First-principles data

Q: What does AM05 give for Ruddlesden-Popper Sr2MnO4 (remark: not the ground state)?
A: The calculated energy gap is 0.00 eV.

Q: What does rev-vdW-DF2 give for TiMoTe4 (P-6m2, #187)?
A: The average DOS within approximately ±0.4 eV of the Fermi level is 0.427 states/eV per atom.

Q: What does r2SCAN give for the Ga_Zr defect (site 1 of 3) in zirconium carbide (ZrC) (P6_3mc, #186) (on 1 of 18 sublattice sites)?
A: The unit cell dimension a is 3.624 Å, the lattice parameter c is 17.11 Å, the avg. dopant–NN distance (4 neighbors) is 2.133 Å and the ΔV/V (per-atom volumes) is -1.143 %.

Q: What does r2SCAN+D3(BJ) give for a neutral Bi vacancy in BiSeBr (Pnma) (24-atom cell)?
A: The calculated largest Eg near the Fermi energy is 0.980 eV and the calculated occupied-unoccupied gap is 0.000 eV.
As measured, undoped BiSeBr (Pnma) has an optical gap of 1.54 eV (light polarised E perpendicular to c).

Task: estimate the LAK result for MgBe2As2(11-20) (P-3m1, #164) (film thickness 3.8 Å).
Answer: CBM depth below vacuum 3.30 eV

Q: What does r2SCAN give for the (10-10) surface of Hf2CN (P-3m1) (8.2 Å film)?
A: The workfunction is 3.52 eV.

Task: estimate the PBE result for Y2O3 (R-3c).
Answer: E_form -3.55 eV per atom
In the lab, Y2O3 (α, Ia-3) shows a formation enthalpy of -1905.4 kJ/mol (298 K).

Task: estimate the PBE result for Ba2ScSbO6 (P4/mmm, #123).
Answer: calculated largest Eg near the Fermi energy 0.459 eV and calculated occupied-unoccupied gap 0.459 eV
Measurements on Ba2ScSbO6 (Fm-3m) find a band gap of 4.2 eV (powder, diffuse reflectance).

Q: What does PBEsol give for Sr4Ca4SnGe3 (Pm, #6)?
A: The V/N is 30.8 Å³ per atom.

Q: What does SCAN give for a sheet of HfSnSeS3 (remark: doubtful: it includes the strain energy of another functional's geometry)?
A: The alloy formation energy referenced to the corresponding HfSnSe4 and HfSnS4 sheets is 14.05 meV/atom.

Task: estimate the HSE06@PBE result for Ga2AlP3 (P3m1, #156).
Answer: calculated energy gap 2.32 eV

Q: What does SevenNet-l3i5 (machine-learned potential) give for the neutral V_Sb defect in gray antimony (Sb) (relative to the pure elements, supercell of 32 atoms)?
A: The defect formation enthalpy ΔHf is 0.91 eV.
Experiment gives Sb (rhombohedral, R-3m) a vacancy formation energy of 1.4 eV.

Q: What does PW91 give for the neutral P_i defect in Al2NP (P3m1, #156) (-2% biaxial epitaxial strain on (0001) (ordered-phase indexing), 36-atom simulation cell, elemental phases as reference) (remark: doubtful: it includes the strain energy of another functional's geometry)?
A: The defect formation enthalpy ΔHf is 2.43 eV.

Task: estimate the PBEsol+D3 result for Sn3ZnO4 (I4mm, #107).
Answer: calculated energy gap 1.20 eV

Task: estimate the PBE0@PBE result for chalcopyrite-type zinc germanium phosphide(1 1 0) (film thickness 5.8 Å).
Answer: calculated energy gap 1.42 eV
As measured, bulk ZnGeP2 (I-42d) has a band gap of 2.05 eV (experimental pseudodirect gap quoted from Landolt-Börnstein).

Q: What does vdW-DF-cx give for Bi substituting for W (next to 3 S and 3 Te) in WMoS3Te (P3m1) (1 in 6) (remark: doubtful: it includes the strain energy of another functional's geometry)?
A: The substitution energy E_sub is 4.48 eV.